First-principles data

When Sc2CuAuTe4 (I-42m) is calculated with PET-OMAD-S+D3(BJ) (machine-learned potential), the mean atomic volume is 30 Å^3/atom.

When ordered CdAs0.75P1.25 (P2) is calculated with LDA, the mean atomic volume is 22 Å^3/atom.

We ran r2SCAN+rVV10 on PtHf2SSe5 (P3m1) and found that its mean atomic volume is 24 Å^3/atom.

We ran PET-OMat-S (machine-learned potential) on InGeTe2 (R-3m) (uniaxially strained by +0.5% along [1-100]) and found that its mean atomic volume is 29 Å^3/atom.

When α-Bi is calculated with HSE12s, the mean atomic volume is 36 Å^3/atom. Experiment gives it a volume of 35.38 Å³/atom (diffraction).

When Pb2Sn2CdTe5 (P3m1) is calculated with HSE06, the mean atomic volume is 34 Å^3/atom.

When HfTa3C4 (Pmmm) is calculated with SOGGA, the mean atomic volume is 11 Å^3/atom.

When ordered Sn0.2Ge0.8 (C2/m) is calculated with HSE06, the mean atomic volume is 25 Å^3/atom.

When SrSiSO6 (P312) is calculated with PBEsol+D3(BJ), the mean atomic volume is 11 Å^3/atom.

We ran rVV10 on SnSO (P21212) and found that its mean atomic volume is 20 Å^3/atom.

When GaPt5P (P4/mmm) (uniaxially strained by -1.5% along [110]) is calculated with PBEsol, the mean atomic volume is 15 Å^3/atom.

When RuCa2N2 (I4/mmm) is calculated with PBEsol, the mean atomic volume is 15 Å^3/atom.

When zircon-type ScVO4 (I41/amd) (at 8 GPa) is calculated with optB88-vdW, the mean atomic volume is 11 Å^3/atom. In experiments on ScVO4 (I41/amd) at ambient pressure, the volume is 11.79 Å³/atom (296 K, diffraction).

We ran PBEsol on CuCd5 (P-3m1) and found that its mean atomic volume is 19 Å^3/atom.

We ran HISS on Al4CdP4Te (R3m) (uniaxially strained by +2% along [11-20]) and found that its mean atomic volume is 23 Å^3/atom.

We ran LDA on TaSnS3Se (P3m1) and found that its mean atomic volume is 21 Å^3/atom.

When 3R-TaS2 (R3m) (-2% uniaxial strain along [0001]) is calculated with rVV10, the mean atomic volume is 20 Å^3/atom. In experiments on unstrained TaS2 (Fmm2), the volume is 35.06 Å³/atom (diffraction).

We ran HSE06 on TiW (P4/nmm) and found that its mean atomic volume is 16 Å^3/atom.

When Cs2Na3LiSbAs (Pm) is calculated with r2SCAN, the mean atomic volume is 35 Å^3/atom.

When ordered CaS0.75Se0.25 (Pm-3m) is calculated with PET-MAD-S 1.6+D3(BJ) (machine-learned potential), the mean atomic volume is 24 Å^3/atom.

We ran PBEsol on L12 Ni3Ge (Pm-3m) and found that its mean atomic volume is 11 Å^3/atom.

When ScLaO3 (R3c) is calculated with r2SCAN, the mean atomic volume is 13 Å^3/atom. When ScLaO3 (Pnma) is measured, the volume is 13.31 Å³/atom (diffraction).

We ran r2SCAN on CoMn (Pmma) and found that its mean atomic volume is 10 Å^3/atom.

When Al2CuPt3 (P3m1) (biaxial ε_∥ = +1.2%, (0001) plane) is calculated with WC, the mean atomic volume is 15 Å^3/atom.

We ran LDA on AlInBSb3 (P3m1) and found that its mean atomic volume is 26 Å^3/atom.

When GaScO3 (C2/m) is calculated with PBEsol, the mean atomic volume is 12 Å^3/atom.

We ran MACE-MPA-0 (machine-learned potential) on Sn4RuMn (I422) and found that its mean atomic volume is 20 Å^3/atom.

We ran HSE06 on AlCuAuHf (F-43m) and found that its mean atomic volume is 16 Å^3/atom.

We ran r2SCAN+D3(BJ) on Hf2TaSe3Te3 (P3m1) (-4.5% biaxial strain in the (0001) plane) and found that its mean atomic volume is 25 Å^3/atom.

When AlHg2LiSe4 (I-4) is calculated with optB88-vdW, the mean atomic volume is 27 Å^3/atom.

When Al4GaInP2Sb4 (Cm) is calculated with rev-vdW-DF2, the mean atomic volume is 28 Å^3/atom.

When YCu2Ag2Zn2 (Imm2) is calculated with LDA, the mean atomic volume is 15 Å^3/atom.